Computed values

At the DFT-HSE06 level, B5Al3PSb7 [#25] (-1.6% [100] uniaxial strain) shows a computed electronic band gap of 0.00 eV.
At the DFT-r2SCAN level, Hf2Ti3N5 [#139] shows a cell volume per atom of 10.4 Å³ per atom.
According to GW (G0W0 from PBEsol), C4HN5 [#14] (uniaxially strained by +1.5% along [100], zero transverse strain) has a computed electronic band gap of 6.69 eV.
According to DFT-r2SCAN, Mo3NbW2Ag2 [#25] (pressurized to 3 GPa) has a DOS near E_F (about ±0.2 eV) of 0.901 states/eV per atom.
According to HSE06+D3, C14H14N4O4 [#2] (pressurized to 0.5 GPa) has a computed minimum direct band gap of 3.176 eV.
At the DFT-PBEsol level, Hf4TiPt3 [#65] (lattice fixed to that of Ta4TiPt3) shows a computed electronic band gap of 0.00 eV.
At the HISS+SOC level, Ca4Ir4Ga2SiGe [#107] shows a DOS near E_F (about ±0.4 eV) of 0.330 states/eV per atom.
According to DFT-r2SCAN, Mn4Pt4Ni [#139] (remark: not the ground state) has a computed electronic band gap of 0.00 eV.
At the DFT-PBEsol level, Na2Ba2UO2S4 [P-1] (+3.6% uniaxial strain along [001]) shows a directional harmonic mean hole mass ⟨1/m_h*⟩⁻¹ of 1.372 m₀, a strain energy per atom of 3.760 meV/atom and a uniaxial stress (+ tensile, − compressive) of 1.508 GPa.
At the MS0 level, RbAuF4 [#123] (pressurized to 10 GPa) shows a cell volume per atom of 16.8 Å³ per atom. As measured, RbAuF4 (I4/mcm) at ambient pressure has a volume of 18.86 Å³/atom (diffraction).
At the DFT-PBEsol level, HfTiPd4 [#65] shows a unit cell dimension a of 4.681 Å, a b of 8.616 Å, a c lattice constant of 4.674 Å, a density ρ of 11.49 g/cm3 and an average nearest-neighbor distance of 2.712 Å.
According to GAM, HfV3Ga2C2 [P3m1] (remark: doubtful: it includes the strain energy of another functional's geometry) has a formation energy of -0.32 eV per atom.